First-principles data

Measurements on CdS (P63mc) find a bulk modulus of 61.5 GPa. At the PET-OMAD-S (machine-learned potential) level, zinc-blende CdS [F-43m] shows a bulk modulus K of 60 GPa.
According to PET-OMat-S (machine-learned potential), Ni2AgIn [Fm-3m] has a ΔE$_{f}$ of 0.01 eV atom⁻¹.
According to PBEsol, CsCl-type LaIn [Pm-3m] has a C$_{44}$ of 41.00 GPa and an isotropic Poisson ratio (VRH) of 0.321.
At the PBEsol level, GaAs (-1.5% axial strain along [110] at fixed cross-section) shows a mean distance to the closest neighbouring atom of 2.435 Å, a shortest As–X distance (X in the first shell) of 2.435 Å and a longest As bond length in the first coordination shell of 2.446 Å.
According to PBEsol on HSE06 bands + SOC, YScAlN3 [P3m1] (-3% biaxial strain in the (0001) plane) has a one-third of the trace of the electron mobility tensor at 300 K of 513.4 cm²/(V s), a mean μ$_{e}$ in the strained plane at 300 K of 511.4 cm²/(V s), an electron mobility μ$_{e}$ normal to the strain plane at 300 K of 517.5 cm²/(V s), a one-third of the trace of the hole mobility tensor at 300 K of 262.8 cm²/(V s), a μ$_{h}$ (strain-plane average, 300 K) of 176.2 cm²/(V s) and a hole mobility perpendicular to the strained plane at 300 K of 436.0 cm²/(V s).
When PtSi (Pnma) is measured, a = 5.577 Å (diffraction, on the paper's own axes) and the density is 12.394 g/cm³ (MnP type, X-ray density). At the PBEsol level, orthorhombic PtSi shows a lattice constant a of 5.580 Å, a lattice constant b of 3.603 Å, a lattice parameter c of 5.925 Å, a calculated density of 12.44 g/cm³ and a mean distance to the closest neighbouring atom of 2.423 Å.
According to HSE06@PBE, AlB$_{2}$N$_{2}$P [I$\bar{4}$m2, #119] ((001)-plane biaxial strain: +1.2%) has a calculated E$_{gap}$ of 1.95 eV.
At the PET-MAD-S 1.6 (machine-learned potential) level, WV$_{2}$ [Fd$\bar{3}$m, #227] shows a ΔE$_{f}$ of 0.00 eV atom⁻¹.
According to PET-OMat-S (machine-learned potential), B$_{2}$NP [P3m1, #156] (under 4.5 GPa) has a cell volume per atom of 8.6 Å³/atom.
According to PBEsol, AlGa3Sb4 [P-43m] has a Voigt–Reuss–Hill shear modulus of 30.60 GPa, a Young's modulus (Voigt–Reuss–Hill average) of 76.96 GPa, a highest phonon frequency at q = 0 for the cell used in the calculation of 313.7 cm^-1, a mixing enthalpy with respect to F$\bar{4}$3m GaSb and F$\bar{4}$3m AlSb of 3.153 meV per atom, an isotropic Poisson ratio (VRH) of 0.257 and a calculated Vickers hardness (empirical relation) of 4.621 GPa.
Measurements on NaAg2 (Fd-3m) find a = 7.91 Å (MgCu2 type). At the PBEsol level, NaAg$_{2}$ [Fd$\bar{3}$m, #227] shows a lattice constant a of 7.850 Å, a calculated density of 6.555 g/cm³ and a mean distance to the closest neighbouring atom of 2.935 Å.
Experimentally, Pt2Si (I4/mmm) has a resistivity of 35.2 μΩ cm (film, 295 K, four-point probe). According to r2SCAN, Pt2Si [I4/mmm] has a phonon-induced electrical resistivity parallel to the basal plane at 300 K of 4.663 micro-ohm cm, a c-axis resistivity due to electron-phonon scattering at 300 K of 3.552 micro-ohm cm, an electron-phonon coupling parameter of 0.268 and an electron mean free path at 300 K of 35.91 nm.
According to r2SCAN, TiTaMoAl [P4mm, #99] has a cell volume per atom of 16.4 Å³/atom.
At the PBEsol level, BeZnS$_{2}$ [P3m1, #156] shows a ΔE$_{f}$ of -0.90 eV atom⁻¹.
According to PBEsol, TaN [P6$_{3}$/mmc, #194] (remark: without LO-TO splitting) has a highest optical phonon frequency at Γ of 674 cm^-1.
At the PBEsol level, Si$_{3}$C [P$\bar{4}$m2, #115] (remark: doubtful: the cell and its end members may not have kept one structure) shows a ΔH$_{mix}$ from the Fd$\bar{3}$m end members Si and C of 235.2 meV per atom.